Sc2BiSbSe4Te2 (Cm, no. 8) | HSE06 hybrid DFT | calculated lowest direct bandgap 0.894 eV
GaAlSb2 (0 1 0) (Pmc21, no. 26), 22.5 Å thick | DFT (PBE) | calculated lowest direct bandgap 0.686 eV
ilmenite-type ZnSnO3 | PBE+D3(BJ) | calculated lowest direct bandgap 1.328 eV; vs experiment: band gap 3.7 eV (powder, optical absorption)
ZrGeTe4 (1 1 0) (Cmc21, no. 36), 3.9 Å thick | DFT (PBE) | calculated lowest direct bandgap 1.243 eV
SnGeO4 (I41md), (110) surface, 7.0 Å film | HSE06 hybrid DFT | calculated lowest direct bandgap 3.193 eV
GeO2 (C2221) | r2SCAN+rVV10 | calculated lowest direct bandgap 4.224 eV; vs experiment: GeO2 (rutile, P42/mnm): band gap 4.68 eV
InGaSSe (R3m, no. 160) | rev-vdW-DF2 | calculated lowest direct bandgap 0.618 eV
wurtzite InP (10-10) (P63mc, no. 186), 7.1 Å thick | HSE06@PBE | calculated lowest direct bandgap 1.931 eV; vs experiment: InP (P63mc): band gap 1.42 eV (nanostructure, 300 K, photoluminescence)
SiO2, (110)-cut slab, approximately 9 Å thick | optB88-vdW | calculated lowest direct bandgap 3.562 eV
CdHgS2 (11-20) (R3m, no. 160), 8.3 Å thick | HSE06@PBE | calculated lowest direct bandgap 1.986 eV
GeSiO4 (1 0 0) (Cmmm, no. 65), 9.2 Å thick | PBE+D3 | calculated lowest direct bandgap 1.972 eV
LiCaAlF6 (P312, no. 149) | PBE+D3 | calculated lowest direct bandgap 8.002 eV; vs experiment: LiCaAlF6 (P-31c): optical gap 11.07 eV (VUV absorption edge at 112 nm)